| Crystal | Symmetry | Case | Functional | Remark | Result | observed |
|---|---|---|---|---|---|---|
| CaPS₃ | - | V_P⁰ in a sheet, 40-atom simulation cell | LDA | doubtful | CBM depth below vacuum 4.3 eV | - |
| In7GaTe4Se4 | Pm | P substituting for Te (site 1 of 4), 1 in 8 | r2SCAN+D4 | - | computed E_LUMO − E_HOMO 0.000 eV | - |
| (010) dicopper tin trisulfide surface | Imm2 | film thickness 17.1 Å | r2SCAN+SOC | - | VBM depth below vacuum 4.8 eV | Cu2SnS3 (Cc): ionisation energy = 5.18 eV (powder, photoemission yield spectroscopy) |
| (110) Mg₂Zn₃Ga₄ surface | Fmmm | film thickness 6.6 Å | HISS | doubtful: it includes the strain energy of another functional's geometry | E_surf 0.7 J m-2 | - |
| (101) Ti₂IrGe₂ surface | P4/mnc | film thickness 9.6 Å | TASK | - | workfunction 4.3 eV | - |
| Na₂CdSnS₄ | I4̄ | - | sX-LDA | - | computed VBM–CBM gap 2.5 eV | - |
| (100) CsLiMgS₂ surface | I4̄m2 | film thickness 8.3 Å | r2SCAN+D4 | doubtful: it includes the strain energy of another functional's geometry | E_surf 0.6 J m-2 | - |
| Ti₃Nb₃Ir₂ | Pmm2 | V_Ir⁰ (site 1 of 2), pure-element reservoirs, 32-atom supercell | PET-OMAD-S (machine-learned potential) | - | ΔEf 4.5 eV | - |
| (010) In₄GaP₄Sb surface | Imm2 | film thickness 4.2 Å | TM | - | VBM depth below vacuum 4.6 eV | - |
| Cs₄Na₂Li₂Te₃Se | Fmm2 | - | PBEsol | - | density 4.129 g/cc; average nearest-neighbour interatomic distance 3.189 Å; a 10.14 Å; unit-cell parameter b 10.15 Å; lattice constant c 16.45 Å; mean Te–neighbor distance (4 nearest neighbors) 3.022 Å | - |
| AuSn5Sb4 | I4/mmm | (100) surface, 6.4 Å film | SG4 | doubtful: it includes the strain energy of another functional's geometry | E_surf 0.6 J m-2 | - |
| Cs₆P₂Se₅S | Cm | - | WC | doubtful: it includes the strain energy of another functional's geometry | formation energy per atom -1.0 eV/atom | - |
| Ga₇N₃As₄ | R3 | - | B3LYP | - | computed largest Eg near the Fermi energy 1.575 eV; computed E_LUMO − E_HOMO 1.575 eV | - |
| U₂SbN₂ | P3̄m1 | - | r2SCAN | - | D(E) averaged from about 0.4 eV below to about 0.4 eV above EF 0.818 states/eV per atom; spin polarization ratio near the Fermi energy 78.79 %; maximum local spin moment 1.400 μB | - |
| FeIr₄Zn | - | (110)-oriented film, approx. thickness 8 Å, Mn instead of the outermost Fe | r2SCAN | doubtful | workfunction 5.1 eV | - |
| Zr₃Ir₂PdAl₃ | P6̄2m | - | HSE06 | doubtful: it includes the strain energy of another functional's geometry | formation energy per atom -1.0 eV/atom | - |